Calculated properties

DFT-PBEsol gives Co3 Fe1 (space group Pmmm, No. 47) ([010] axis strained uniaxially by +2%) a magnetic moment of 1.81 μ_B/atom.
PET-MAD-S 1.6 (machine-learned potential) gives rock-salt TiC (space group Fm-3m) a ΔHf of -1.05 eV per atom. Experimentally, TiC (Fm-3m) has a formation enthalpy of -44.1 kcal/mol (298 K, composition TiC0.996, corrected with newer TiO2 formation heat, combustion calorimetry).
PET-OMat-S (machine-learned potential) gives In2TeS (space group R-3m) a lowest q = 0 optical phonon frequency ν_opt (minus sign if imaginary) of 15.57 1/cm.
MACE-MPA-0 (machine-learned potential) predicts that LaNiSi (space group I41md) (-3% biaxial strain in the (001) plane) has a V/N of 20.0 Å3/atom.
DFT-PBE predicts that InGaPAs (space group Pmm2) (+1% biaxial strain in the (100) plane) has a lattice parameter a of 4.089 Å, a b lattice parameter of 4.180 Å, a unit-cell parameter c of 5.939 Å, a mass density of 4.752 g cm⁻³, a mean nearest-neighbour distance of 2.497 Å and a smallest first-neighbour distance of phosphorus of 2.441 Å.
PBE+U predicts that CsKNi2F6 (space group P4/mmm) has a magnetic moment of 0.00 μ_B/atom.
DFT-PBE predicts that Re1 S8 Ti3 (space group P-6m2, No. 187) has a magnetic moment of 0.00 μ_B/atom.
DFT-r2SCAN predicts that As2 Ga1 P1 Zn3 (space group P-6m2, No. 187) has a mass density of 5.327 g cm⁻³, a mean nearest-neighbour distance of 2.455 Å, a lattice parameter a of 3.899 Å, a unit-cell parameter c of 10.58 Å and a Ga-site bond length averaged over the 6 nearest neighbours of 2.855 Å.
PBE+D3(BJ) gives Sb1 Te1 (space group P-3m1, No. 164) a V/N of 31.1 Å3/atom.
DFT-PBEsol gives Hg2 S1 Te1 (space group P3m1, No. 156) ((0001) plane strained biaxially by +1%) a lowest q = 0 optical phonon frequency ν_opt (minus sign if imaginary) of 17.42 1/cm.
DFT (LDA) gives ScHO2 (space group Cmc21) (at 6 GPa) (remark: doubtful) a hole effective mass mh* harmonically averaged over directions of 1.024 m_0.
AM05 predicts that PtLiSi (space group F-43m) has a V/N of 15.4 Å3/atom.
DFT-PBE gives westerveldite (FeAs) a lattice parameter a of 5.468 Å, a b lattice parameter of 3.275 Å, a unit-cell parameter c of 6.044 Å, a mass density of 8.024 g cm⁻³ and a mean nearest-neighbour distance of 2.336 Å. In the lab, it shows a = 5.439, b = 3.373, c = 6.026 Å (orthorhombic MnP-type, 300 K, powder XRD, on the paper's own axes) and a density of 7.83 g/cm³ (298 K).
DFT-PBEsol gives Mo1 O6 W1 (space group P4/n, No. 85) a V/N of 13.5 Å3/atom.
PBE+D3(BJ) predicts that SrCa3Zn2As4 (space group Amm2) has a ΔHf of -0.77 eV per atom.
DFT-HSE06 gives Hf1 O8 Zr3 (space group C222, No. 21) a calculated bandgap energy of 5.68 eV.
DFT-PBEsol predicts that O12 Si3 Sn2 Ti1 (space group P2, No. 3) ((100) plane strained biaxially by +2%) has a maximum distance from Ti to its first-shell neighbors of 1.807 Å and an ε⊥ (normal to the (100) plane) of -0.725 %.
PBE+D3(BJ) gives HfSnSe3Te (space group Cm) (+3% biaxial strain in the (100) plane, other dimensions held) a mean nearest-neighbour distance of 2.743 Å, a smallest first-neighbour distance of hafnium of 2.668 Å and a maximum distance from Hf to its first-shell neighbors of 2.985 Å.
SevenNet-0 (machine-learned potential) gives Cd3ZnS2Se2 (space group Pm) (+2.4% biaxial strain in the (001) plane) a V/N of 27.1 Å3/atom.
PBE+D3(BJ) gives K2AgTlF6 (space group Fm-3m) a calculated bandgap energy of 0.18 eV.
DFT-PBEsol gives Al1 C2 Ga1 W4 (space group P-6m2, No. 187) ([0001] axis strained uniaxially by +0.5%) a density of states N(E) averaged over approximately EF ± 0.2 eV of 0.568 states/eV per atom, an elastic strain energy of 0.209 meV per atom and a longitudinal stress in uniaxial tension (+) or compression (−) of 0.946 GPa.
DFT-PBE predicts that rhombohedral Al4C3 (space group R-3m, No. 166) ((0001) plane strained biaxially by +1.5%) has a lattice parameter a of 3.404 Å, a unit-cell parameter c of 25.01 Å, a mass density of 2.857 g cm⁻³, a mean nearest-neighbour distance of 1.985 Å, a smallest first-neighbour distance of aluminum of 1.927 Å and a maximum distance from Al to its first-shell neighbors of 2.164 Å. In the lab, unstrained Al4C3 (D7_1, R-3m) shows a = 3.338, c = 25.117 Å. In the lab, unstrained Al4C3 (hexagonal, R-3m) shows a density of 2.99 g/cm³.
DFT-HSE06 predicts that chalcopyrite LiAlTe2 has a calculated bandgap energy of 3.18 eV.
rev-vdW-DF2 gives Al4 C2 Ge1 (space group R3m, No. 160) a ΔHf of 0.09 eV per atom.
MACE-MPA-0+D3(BJ) (machine-learned potential) predicts that a two-dimensional structure of Cl4 Hg1 Zn1 (in-plane uniaxial ε = +0.75%, ⊥ shortest lattice translation) has an elastic strain energy of 0.117 meV per atom and a uniaxial stress (tension positive) of 0.118 N/m.
DFT-PBE gives ReB (space group Cmcm) a density of states N(E) averaged over approximately EF ± 0.2 eV of 0.466 states/eV per atom and a mean Fermi velocity ⟨vF⟩ of 5.954 10⁵ m/s.
rVV10 predicts that Al2 C4 Hf3 Ta3 (space group P3m1, No. 156) has a density of states N(E) averaged over approximately EF ± 0.4 eV of 0.296 states/eV per atom.
PBEsol0 gives C3 Si5 (space group P-43m, No. 215) a calculated bandgap energy of 0.00 eV.
DFT-PBEsol gives Al1 Co1 La2 O6 (space group P4/mmm, No. 123) a magnetic moment of 0.11 μ_B/atom.
DFT-PBE gives Cd1 O4 Sn1 Zn1 (space group Pmma, No. 51) a compression modulus of 130 GPa.
DFT-PBE gives TaMoCo6 (space group P4/mmm) a calculated bandgap energy of 0.00 eV.
r²SCAN+rVV10 predicts that polar orthorhombic ZrO2 ([001] axis strained uniaxially by -0.8%) has a hole effective mass mh* harmonically averaged over directions of 1.936 m_0, an elastic strain energy of 0.793 meV per atom and a longitudinal stress in uniaxial tension (+) or compression (−) of -2.483 GPa.